First-principles data

With PBE+D3(BJ), we obtain for Hf3ZrS8 (C2/m) (+2% uniaxial strain along [001]) (remark: doubtful) a conduction-band effective mass of 0.56 m_0.
Calculations on Y2Co3Al9 (No. 63) with GGA-PBE yield a largest single-site spin moment (m_max) of 0.000 μB.
Calculations on In3P2As (No. 44) with LDA (remark: doubtful: the gap is so narrow that the bands may be inverted) yield an orientationally averaged effective hole mass (harmonic average) of 0.055 m_0.
Calculations on a 2D sheet of WRe2S3Se3 (+1% in-plane biaxial strain) with GGA-PBEsol yield an average nearest-neighbor distance of 2.422 Å, a thickness between the outermost atoms of 3.405 Å, a smallest first-neighbour distance of tungsten of 2.415 Å and a maximum distance from W to its first-shell neighbors of 2.553 Å.
With rVV10, we obtain for BaBrI (No. 216) (pressurized to 8 GPa) a cell volume per atom of 35.6 A^3/atom.
Calculations on NaLaHf2O6 (No. 38) (initial space group Cm) with SevenNet-l3i5 (machine-learned potential) yield a formation energy of -3.26 eV per atom.
Calculations on TiMoC (No. 119) ((001) biaxial strain, ε = +0.5%) with PET-OMat-S (machine-learned potential) yield a cell volume per atom of 13.0 A^3/atom.
In the lab, Mn2SiO4 (tephroite, Pnma) shows a density of 4.1 g/cm³ (mineral specific gravity). With GGA-PBEsol, we obtain for manganese(II) orthosilicate (No. 227) (remark: not the ground state) a density of 4.622 g/cc, an average nearest-neighbor distance of 1.812 Å, a lattice parameter a of 8.342 Å and a mean distance d_avg of the 6 nearest atoms from the Mn site of 2.167 Å.
Calculations on a 2D sheet of Sb2STe2 (+1.2% in-plane biaxial strain) with GGA-PBE yield a VBM depth below vacuum of 5.27 eV.
Calculations on Cd2I3Cl (No. 166) (biaxially strained by +1.6% in the (0001) plane, cell otherwise fixed) with HSE06@PBE yield a computed band gap of 2.78 eV.
With r²SCAN, we obtain for LiScS2 (No. 166) ((0001) biaxial strain, ε = -1%) a lowest zone-center optical phonon frequency (negative if imaginary) of 186.7 cm^-1.
With PET-OMat-S (machine-learned potential), we obtain for Zr2MoRu3Si3 (No. 38) (-2% strain applied along the [100] axis) an energy relative to the unstrained structure of 2.337 meV/atom and a stress along the uniaxial loading direction (positive for tension) of -2.433 GPa.
With GGA-PBEsol, we obtain for Sr2TiRuO6 (No. 123) a density of states N(E) averaged over approximately E_F ± 0.2 eV of 0.384 states/eV per atom.
Calculations on 24R-silicon carbide ((0001) biaxial strain, ε = +0.5%) with GGA-PBEsol yield an out-of-plane strain ε_⊥ for the (0001) orientation of -0.105 %.
With GGA-PBEsol, we obtain for Zn5Sb (No. 155) a computed band gap of 0.00 eV.
With GGA-PBEsol, we obtain for CsKBrI (No. 99) ((100) biaxial strain, ε = -1%) an energy relative to the unstrained structure of 0.437 meV/atom and a mean in-plane normal stress in the tension-positive convention of -0.140 GPa.
With optB86b-vdW, we obtain for CoMn3B2 (Fmm2) a density of states N(E) averaged over approximately E_F ± 0.2 eV of 1.148 states/eV per atom, a spin polarization near E_F of 50.78 % and a largest single-site spin moment (m_max) of 1.199 μB.
With GGA-PBEsol, we obtain for Mg4CdZnO6 (No. 10) a computed direct band gap of 2.752 eV.
With GGA-PBE, we obtain for HoFeCo3B (No. 191) a lattice parameter a of 5.031 Å and a c-axis length of 6.783 Å.
Calculations on Ru4HfNbSi4 (No. 123) with r²SCAN yield a density of states N(E) averaged over approximately E_F ± 0.2 eV of 0.549 states/eV per atom.
Measurements on unstrained TiCu (P4/mmm) find a volume of 14.08 Å³/atom (diffraction). Calculations on TiCu (No. 38) (-3% strain applied along the [100] axis) with LDA yield a cell volume per atom of 13.4 A^3/atom.
Calculations on SnMgO2 (P4mm) with HSE06@PBE yield a computed band gap of 2.26 eV.
Calculations on GdY2Ge4 (Cmcm) with PBE+U yield a largest single-site spin moment (m_max) of 6.930 μB.
Calculations on FeSe (P63/mmc) (spins alternating (0001) planes) with GGA-PBEsol yield a density of states N(E) averaged over approximately E_F ± 0.4 eV of 1.142 states/eV per atom, a total energy with respect to the ferromagnetically initialised solution of 36.32 meV per Fe atom and a spin polarization near E_F of -12.70 %.